First-principles data

Compound; Space group; System; Functional; Remark; Magnetic moment per atom [Bohr magnetons per atom]; experiment
Mn2InGa; P4/mmm; -; r²SCAN+SOC; -; 1.80; -
tetragonal CsKMnF2Cl4; No. 119; -; r²SCAN+rVV10; -; 0.33; -
cubic Co4Hf3Ga; No. 229; -; HSE12; -; 0.42; -
Heusler MnFe2Ge; -; -; HSE06; -; 2.47; MnFe2Ge (hexagonal DO19, P63/mmc): saturation moment per atom = 1.212 μB (5 K, vibrating sample magnetometry)
tetragonal CrLi8; No. 139; cell parameters taken from CrAu8; AM05; -; 0.56; -
cubic SrPbFeNbO6; No. 216; -; revTPSS; not the ground state; 0.50; -
Heusler MnNi2Al; -; -; TM; -; 1.07; -
tetragonal Pt2CoIn; No. 123; cell parameters taken from Pt2AuIn; WC; -; 0.49; -